## InGa$_2$Sb$_2$As (space group #36)
HSE06 results
calculated smallest valence-to-conduction band separation at the same k-point: 0.75 eV
calculated fundamental gap including spin–orbit effects: 0.58 eV

## MgP$_4$ (space group #14)
r²SCAN+rVV10 results
calculated smallest valence-to-conduction band separation at the same k-point: 0.84 eV

## Hg2Br3F (space group C2/m)
HSE06 results
calculated smallest valence-to-conduction band separation at the same k-point: 3.47 eV
calculated fundamental gap including spin–orbit effects: 3.19 eV

## Ga$_2$Al$_5$IrO$_{12}$ (space group #2)
HSE06 results
calculated smallest valence-to-conduction band separation at the same k-point: 3.59 eV
calculated fundamental gap including spin–orbit effects: 3.33 eV

## Gd$_{12}$Al$_{17}$Si$_3$O$_{45}$N$_3$ (space group #1)
HSE06 results
calculated smallest valence-to-conduction band separation at the same k-point: 4.16 eV
calculated fundamental gap including spin–orbit effects: 4.16 eV

## NaLi$_4$CuSb$_2$ (space group #9)
HSE06 results
calculated smallest valence-to-conduction band separation at the same k-point: 0.74 eV
calculated fundamental gap including spin–orbit effects: 0.40 eV

## Li$_7$BiS$_2$ (space group #62)
r²SCAN+rVV10 results
calculated smallest valence-to-conduction band separation at the same k-point: 2.58 eV

## TiGeO$_4$ (space group #63)
HSE06 results
calculated smallest valence-to-conduction band separation at the same k-point: 3.50 eV
mass density: 4.39 g/cm3
ΔE vs. competing phases: 132 meV per atom

## KInSe$_2$ (space group #140)
HSE06 results
calculated smallest valence-to-conduction band separation at the same k-point: 2.69 eV
calculated fundamental gap including spin–orbit effects: 2.55 eV
experiment: KInSe2 (C2/c): optical gap = 2.71 eV (at an unstated temperature, from a Tauc plot of absorption, on a film)

## LaLuTeO6 (space group P212121)
HSE06 results
calculated smallest valence-to-conduction band separation at the same k-point: 5.17 eV

## lithium zinc vanadate (LiZnVO4) (space group R3)
r²SCAN results
calculated smallest valence-to-conduction band separation at the same k-point: 3.79 eV

## wurtzite ZnSe (space group P63mc)
HSE06 results
calculated smallest valence-to-conduction band separation at the same k-point: 2.52 eV
calculated fundamental gap including spin–orbit effects: 2.38 eV
experiment: band gap = 2.8 eV (wurtzite, 300 K, direct), band gap = 2.8 eV (wurtzite, 0 K, direct)